{"formula": "Ba2Pd4Sn3Bi", "sg": "P-4m2", "case": "Mg substituting for Sn (4-fold site), 1 in 9", "xc": "HSE06", "density of states within about 0.4 eV of the Fermi level [states/eV per atom]": 0.397}
{"formula": "Ti2AlC", "sg": "R-3m, no. 166", "xc": "r²SCAN+D3(BJ)-ATM", "density of states within about 0.4 eV of the Fermi level [states/eV per atom]": 0.387}
{"formula": "Sc5Si2Bi", "sg": "Fmmm", "case": "neutral Sc-on-Bi antisite, 32-atom cell", "xc": "MS-PBEl", "density of states within about 0.4 eV of the Fermi level [states/eV per atom]": 1.080}
{"formula": "La2ScPd4Si3", "sg": "P-4m2, no. 115", "case": "neutral Pd vacancy (site 3 of 3), 30-atom cell", "xc": "HSE06", "density of states within about 0.4 eV of the Fermi level [states/eV per atom]": 0.510}
{"formula": "1T-PdSe2", "xc": "SOGGA", "density of states within about 0.4 eV of the Fermi level [states/eV per atom]": 0.404}
{"formula": "D022 TiAl3", "sg": "I4/mmm", "case": "Mg substituting for Ti, 20% Mg", "xc": "r²SCAN+rVV10", "density of states within about 0.4 eV of the Fermi level [states/eV per atom]": 0.366}
{"formula": "SrPd3Si", "sg": "P4/nmm", "case": "neutral Sr vacancy, 40-atom cell", "xc": "HSE06", "density of states within about 0.4 eV of the Fermi level [states/eV per atom]": 0.327}
{"formula": "LaPt2Al3", "sg": "P6/mmm", "case": "neutral La vacancy, 36-atom cell", "xc": "HSE12", "density of states within about 0.4 eV of the Fermi level [states/eV per atom]": 0.376}
{"formula": "ScHf3Zn8", "sg": "P3m1", "xc": "PBEsol", "density of states within about 0.4 eV of the Fermi level [states/eV per atom]": 0.873}
{"formula": "Y4CuZn2Ga", "sg": "R-3m", "xc": "HSE12", "density of states within about 0.4 eV of the Fermi level [states/eV per atom]": 0.561}
{"formula": "Nb2W2S5Te3", "sg": "Cm, no. 8", "case": "Cl on the S site (site 2 of 5), 1 in 10", "xc": "r²SCAN+D3(BJ)", "remark": "doubtful: the cells may differ in a second way, such as a distortion that only some of them made, so their differences needn't come from the stated change", "density of states within about 0.4 eV of the Fermi level [states/eV per atom]": 0.334}
{"formula": "Ag4Zn", "sg": "C2/m, no. 12", "case": "Cu on the Ag site (next to 8 Ag and 4 Zn), 1 in 28", "xc": "N12", "density of states within about 0.4 eV of the Fermi level [states/eV per atom]": 0.262}
{"formula": "CaAu10Ag2", "sg": "P-1, no. 2", "xc": "HSE06", "remark": "doubtful", "density of states within about 0.4 eV of the Fermi level [states/eV per atom]": 0.214}
{"formula": "Ba2Au3AgGa4", "sg": "C222, no. 21", "case": "Ca on the Ba site, 1 in 6", "xc": "PBEsol", "density of states within about 0.4 eV of the Fermi level [states/eV per atom]": 0.510}
{"formula": "InAlBSb3", "sg": "Imm2, no. 44", "case": "neutral In vacancy, 30-atom cell", "xc": "HSE06", "density of states within about 0.4 eV of the Fermi level [states/eV per atom]": 0.174}
{"formula": "full-Heusler Co2FeAl", "measured": "CoFe0.5Al0.5 (Pm-3m): ordered moment 2.68 μB (film, 10 nm, for Fe, 300 K, XMCD sum rules)", "xc": "PBEsol", "density of states within about 0.4 eV of the Fermi level [states/eV per atom]": 0.442, "spin polarisation near the Fermi level [%]": -3.04, "largest spin moment on one atom [μB]": 2.738}
{"formula": "Y2PdGa7", "sg": "P4mm", "case": "neutral Ga vacancy (site 1 of 5), 30-atom cell", "xc": "HSEsol", "density of states within about 0.4 eV of the Fermi level [states/eV per atom]": 0.276}
{"formula": "ZrTa4C3", "sg": "P63/mmc", "xc": "LDA", "density of states within about 0.4 eV of the Fermi level [states/eV per atom]": 0.512}
{"formula": "Sc2Pt4AlSi3", "sg": "P-4m2, no. 115", "case": "neutral Sc interstitial, 40-atom cell", "xc": "r2SCAN", "density of states within about 0.4 eV of the Fermi level [states/eV per atom]": 0.485}
{"formula": "HfZr3NbN5", "sg": "I4mm, no. 107", "xc": "r²SCAN+SOC", "remark": "doubtful", "density of states within about 0.4 eV of the Fermi level [states/eV per atom]": 0.343}
{"formula": "BaRuIrAs2", "sg": "I-4m2", "xc": "PBEsol", "density of states within about 0.4 eV of the Fermi level [states/eV per atom]": 0.451}
{"formula": "La2Zn5Al3", "sg": "P-4m2", "case": "neutral Al vacancy (5-fold site), 30-atom cell", "xc": "r²SCAN+SOC", "density of states within about 0.4 eV of the Fermi level [states/eV per atom]": 0.479}
{"formula": "Au2Zn3Sn2", "sg": "P63/mmc", "xc": "PBEsol", "density of states within about 0.4 eV of the Fermi level [states/eV per atom]": 0.325}
{"formula": "Nb3TiC2Sn2", "sg": "P3m1, no. 156", "case": "Al on the Sn site (next to 6 Nb and 6 Sn), 1 in 8", "xc": "HSE06", "density of states within about 0.4 eV of the Fermi level [states/eV per atom]": 0.407}